DFT results

When the (010) Au3GeSb surface [P-1] (12.4 Å thick film) is calculated with PBEsol, the N(E) within ~0.2 eV of EF is 0.398 states/eV per atom.
We ran MACE-MPA-0 (machine-learned potential) on AlGaP2Te4Se4 [P1] and found that its ΔHf is -0.20 eV atom⁻¹.
When a neutral Mg vacancy in MgHf3Pd4 [P4/mmm] (32-atom cell) is calculated with PBEsol, the N(E) within ~0.4 eV of EF is 0.799 states/eV per atom.
We ran HSEsol on the (100) Zn2SnGeAs4 surface [I-4] (8.6 Å thick film) and found that its calculated direct gap Eg,dir is 0.931 eV.
We ran mBEEF on the Hf-Zr-Cu compound HfZr2Cu [P4/mmm] (remark: doubtful: it includes the strain energy of another functional's geometry) and found that its ΔHf is -0.11 eV atom⁻¹.
When TiGeO4 [Cmmm] is calculated with HSE06, the calculated widest gap in the density of states around EF is 2.885 eV and the calculated HOMO-LUMO energy gap ΔEHL is 2.885 eV.
We ran SOGGA on V_Ba^{0} in barium silver iodide (BaAgI3) [C2/m] (cell size N_atoms = 30) (remark: doubtful) and found that its net spin magnetisation per cell is 0.211 μB and its largest local spin magnetic moment μ_spin is 0.079 μB.
We ran PBEsol on the (10-10) Ti2InN MAX phase surface (10.6 Å thick film) and found that its N(E) within ~0.2 eV of EF is 0.904 states/eV per atom.
We ran HSE06 on CrGaS3 [Cmc21] and found that its calculated Eg is 1.97 eV.
We ran LDA on the (100) surface of AgCuSb [I4/mmm] (8.3 Å film) (remark: doubtful: it includes the strain energy of another functional's geometry) and found that its surface energy σ is 1.11 J/m^2.
Measurements on Ag2GeS3 (Cmc21) find an optical gap of 2.04 eV (extrapolated as for an indirect gap, at an unstated temperature, by diffuse reflectance, on a polycrystalline sample). We ran HSE06 on the (010) Ag2GeS3 surface [Cc] (6.0 Å thick film) and found that its calculated Eg is 2.22 eV.
We ran r²SCAN on a slab model of the (001) surface of rubidium titanium selenide (RbTiSe2) (approximately 8 Å thick, indexed in the unit cell of the ordered structure) and found that its largest local spin magnetic moment μ_spin is 0.906 μB.
When a neutral Ge vacancy in Sn2GeTe4 [P-1] (35-atom cell) is calculated with r²SCAN, the mean radial displacement of the defect's first coordination shell (positive outward) is 0.056 angstrom and the maximum host-atom displacement is 0.245 angstrom.
When the (110) facet of Fe-Co-Pt compound Fe5CoPt4 [Pmmm] (4.3 Å thick film) is calculated with r²SCAN, the E_vac − EF is 4.75 eV.
When Pb substituting for Si (site 2 of 2) in MgBeSi2P4 [I-4] (1 in 10) is calculated with r²SCAN, the a-axis lattice constant is 5.404 angstrom, the cell length c is 10.48 angstrom, the doped-site bond distance d_avg, averaged over the 4 nearest neighbours is 2.586 angstrom and the lattice volume change on a per-atom basis is 2.152 %.
We ran HSE06 on the (001) facet of yttrium zirconium nitride (YZr2N3) [I4/mmm] (7.0 Å thick film) (remark: doubtful) and found that its E_vac − EF is 2.34 eV.